Computed values

When the gallium aluminum sulfide GaAlS3 (#159) is calculated with r²SCAN+rVV10, the magnetization M is 0.00 μB/atom.
We ran HSE06+D3 on the magnesium telluride MgTe (#216) and found that its calculated lowest direct bandgap is 3.52 eV and its mass density is 3.93 g cm⁻³. Measurements on it find a band gap of 3.6 eV. Measurements on MgTe (hexagonal, P63mc) find a density of 3.86 g/cm³.
We ran r²SCAN on Ti2Cu2P3 (R-3m) and found that its atomic volume is 14.6 Å^3/atom.
When the magnesium beryllium oxide Mg26BeO27 (#225) is calculated with r²SCAN+rVV10, the calculated Eg is 5.74 eV.
When the tantalum oxide Ta3O2 (#39) is calculated with r²SCAN+rVV10, the shear modulus G is 100 GPa and the Young modulus is 258 GPa.
When the thallium bismuth telluride Tl2Bi3Te5 (#166) is calculated with r²SCAN, the shear modulus G is 6 GPa and the Young modulus is 18 GPa.
When the (130) surface of ErRh3Be2 (Imma) is calculated with GGA-PBEsol, the workfunction is 4.36 eV.
When a chlorine interstitial defect in Bi2GeTeO8 (#2) is calculated with the study of a defect (r²SCAN, against HSE06's band edges), the defect formation energy E_f (EF at midgap, most favorable chemical potentials) is 5.53 eV and the Cl_i formation energy (EF at midgap, elemental Cl reference) is 4.33 eV.
When the (210) surface of CuHgBeAlTe4 (Pc) is calculated with r²SCAN+rVV10, the E_surf is 0.43 J/m².
When Li2Co3O6 (P-3m1) is calculated with r²SCAN+U+rVV10, the bulk modulus B0 is 117 GPa.
When CsTaO3 (P21/c) is calculated with HSE, the calculated lowest direct bandgap is 5.90 eV.
When the (10-14) surface of La15Al16O48 (R32) is calculated with r²SCAN, the E_surf is 1.53 J/m².
When BaZn2(AsO4)2 (#148) is calculated with GGA-PBEsol, the magnetization M is 0.00 μB/atom.
When the lanthanum nickel ruthenium germanide La2NiRuGe2 (#115) is calculated with r²SCAN (remark: the magnetic order is undecided), the max. atomic moment is 0.37 μ_B, the spontaneous magnetization is 0.05 T, the magnitude of the spin polarisation of the Fermi-level density of states is 37 % and the energetic preference for ferromagnetism over the lowest-lying alternative ordering is 2 meV per magnetic atom.
When the (100) surface plane of rubidium palladium telluride Rb2PdTe2 (#71) is calculated with r²SCAN+rVV10, the E_surf is 0.44 J/m².
When the zirconium telluride Zr3Te2 (#139) is calculated with r²SCAN+rVV10, the formation enthalpy is -0.85 eV atom⁻¹.
When CaTi2Nb4N10 (Cm) (compare: mixture) is calculated with LDA against the same mixture relaxed again, the E(compound) − E(competing-phase mixture) in DFT-LDA is 81 meV per atom.
When WRe2Fe2CoP3 (#62) is calculated with r²SCAN, the mass density is 12.89 g cm⁻³, the E_hull (compound itself excluded from the hull) is 64 meV per atom, the cohesive energy per atom is 5.54 eV atom⁻¹ and the D(EF) is 0.38 per eV per atom.
We ran G0W0 with spin-orbit coupling on cristobalite-type BAsO4 (I-4) and found that its calculated Eg is 8.30 eV.
When ScV2O4 (Cmmm) is calculated with r²SCAN, the atomic volume is 10.7 Å^3/atom.
We ran the study of adsorption in the RPA (on RPBE's orbitals and r²SCAN+rVV10's structures) on the (110) surface plane of beryllium telluride BeTe (#216) (sites: 1) and found that its ΔE_ads of CO at the RPA level is -0.47 eV.
We ran G₀W₀@r²SCAN (with r²SCAN's spin-orbit coupling added) on the calcium magnesium tin telluride Ca3MgSnTe5 (#156) and found that its calculated minimum direct band gap (G0W0+SOC) is 2.19 eV and its calculated difference between the direct and fundamental band gaps (G0W0+SOC) is 0.71 eV.
We ran HSE on BiTiRuO6 (P312) and found that its calculated lowest direct bandgap is 1.67 eV and its calculated E_gap with SO coupling is 1.35 eV.
We ran r²SCAN on the manganese carbide Mn2C (#58) and found that its mass density is 6.39 g cm⁻³, its E_hull (compound itself excluded from the hull) is -14 meV per atom, its cohesive energy per atom is 4.77 eV atom⁻¹ and its D(EF) is 0.45 per eV per atom.
We ran r²SCAN on Co3Ni2AuTe2 (P3m1) and found that its mass density is 8.69 g cm⁻³, its E_hull (compound itself excluded from the hull) is 159 meV per atom, its cohesive energy per atom is 3.87 eV atom⁻¹ and its D(EF) is 0.69 per eV per atom.
When portlandite (Ca(OH)2) is calculated with r²SCAN, the formation enthalpy is -2.02 eV atom⁻¹. As measured, Ca(OH)2 (P-3m1) has a formation enthalpy of -987 kJ/mol (298 K).
When the Fe-Zn compound FeZn (#129) is calculated with r²SCAN, the magnetization M is 0.00 μB/atom.
We ran r²SCAN on Cu2ZnSiTe2Se2 (#5) and found that its bulk modulus B0 is 63 GPa.
When the (011) surface plane of cadmium platinum selenide Cd21PtSe22 (#2) is calculated with r²SCAN, the E_surf is 0.37 J/m².
We ran r²SCAN+U on the rubidium lead bismuth fluoride RbPbBiF6 (#8) and found that its bulk modulus B0 is 53 GPa.
When Sr16Ag2Zr3Ti11O48 (#1) is calculated with r²SCAN, the energy separation to the next band at the valence band maximum is 0.49 eV, the minimum energy spacing between the highest and second-highest valence bands near the band edge is 0.28 eV and the energy separation between the VBM and the opposite-spin valence band edge is 0.00 eV.
When the (100) surface plane of lithium scandium telluride LiSc2Te4 (#227) is calculated with RPBE, the RPBE-calculated adsorption energy E_ads for CO is -0.48 eV, the RPBE-calculated adsorption energy E_ads for COOH is -0.19 eV and the RPBE adsorption energy difference (CO minus COOH) is -0.29 eV.